Calculated properties

FrInCu2S2 in C2/m by HSE (remark: doubtful: it includes the strain energy of another functional's geometry) -> formation energy per atom -0.5 eV atom⁻¹
PtGe in P63/mmc by GGA-PBEsol -> average volume per atom 17 Å3/atom; vs observed: PtGe (Pnma): volume = 16.08 Å³/atom (diffraction)
LaInSe2 in R3m by MGGAC (remark: doubtful) -> average electron effective mass 1.83 m_e
ScTiTaO6 in P-31c by r²SCAN -> K0 188 GPa
KLiIrCl6 in P312 by GGA-PBEsol -> formation energy per atom -1.2 eV atom⁻¹
Lu3O4At in P4/mmm by GGA-PBEsol -> formation energy per atom -3.1 eV atom⁻¹
RbLiHgSe2 in I-4m2 by vdW-DF3-opt2 -> average volume per atom 27 Å3/atom
Au5In4Bi in P3m1 by HSE -> average volume per atom 23 Å3/atom
Hf3IrPdIn3 in P-6 by optB88-vdW -> calculated E_gap 0.0 eV
HfB12 in Fm-3m by PET-OMat-S (machine-learned potential) -> longitudinal sound speed in the polycrystalline material 10.10 km/s, polycrystalline shear wave velocity 6.408 km/s, Debye characteristic temperature from elastic data 1062 K
NbMo15 in Pm-3m by GGA-PBEsol -> VRH Poisson's ratio 0.308, longitudinal sound speed in the polycrystalline material 6.521 km/s, polycrystalline shear wave velocity 3.435 km/s, Debye characteristic temperature from elastic data 459.4 K
RbCoGaF6 in P312 by MGGAC -> net magnetic moment μ 0.3 μB per atom
LiNbO3 in R-3c, lattice parameters set to LiUO3 values by GGA-PBEsol -> c33 197.7 GPa, c44 95.06 GPa, VRH Poisson's ratio 0.036, longitudinal sound speed in the polycrystalline material 6.259 km/s, polycrystalline shear wave velocity 4.342 km/s, Debye characteristic temperature from elastic data 602.6 K; vs observed: unstrained LiNbO3 (R3c): Poisson's ratio = 0.25, longitudinal speed of sound = 7.4 km/s, transverse speed of sound = 3600 m/s (single crystal, quasi-shear wave, about 5 deg from Z axis in Y-Z plane); unstrained LiNbO3 (hexagonal, R3c): Debye temperature = 560 K (single crystal)
C12H8AuN5O3 in C2 by CAM-B3LYP -> calculated direct band gap 6.015 eV
NbNO2F6 in C2/m, on the lattice of VNO2F6 by DD-RSH-CAM -> calculated direct band gap 10.02 eV
La2Ni4CuSi3 in P-4m2, (110)-plane biaxial strain: -1% by r²SCAN -> average volume per atom 16 Å3/atom
GaAl3N4 in Imm2 by TASK -> calculated E_gap 4.0 eV; vs observed: Al0.75Ga0.25N (alloy, wurtzite, P63mc): band gap = 5.25 eV (film, 300 K, deep-UV photoluminescence)
Sr4BiBr5 in C2/m by DD-r²SCANH -> calculated direct band gap 2.703 eV
Cu2STe in R3m by GGA-PBEsol -> formation energy per atom -0.1 eV atom⁻¹
TiNiCu in Cmcm, on the lattice of TiRhCu by MS-PBEl -> electronic density of states near the Fermi level (within about 0.2 eV) 0.739 states/eV per atom
TaTiNi2 in P4/mmm by PET-OMat-S (machine-learned potential) (remark: without LO-TO splitting) -> ω_max(Γ) 225 cm⁻¹
MnPd2Al4 in R-3m, lattice parameters set to MnNi2Al4 values by DFT-LDA -> electronic density of states near the Fermi level (within about 0.2 eV) 0.619 states/eV per atom, near-EF spin polarization -58.25 %, maximum site-projected spin moment 1.270 μB, E_MCA (positive: easy axis, negative: easy plane) -0.007 meV per atom, MAE density (easy axis if positive) -0.085 MJ/m³, orbital moment of the most magnetic element 0.053 μB
Fe3Ir2PdNi6 in Pmm2 by HSE12s (remark: doubtful: the cell isn't fully relaxed) -> calculated E_gap 0.0 eV
Ti3W2Rh in I4/mmm, I4/mmm-ordered, unlike-pair fraction 56% by r²SCAN -> crystal density 11.00 g/cm^3, avg. NN distance rNN 2.692 Å, lattice constant a 4.449 Å, cell length c 18.74 Å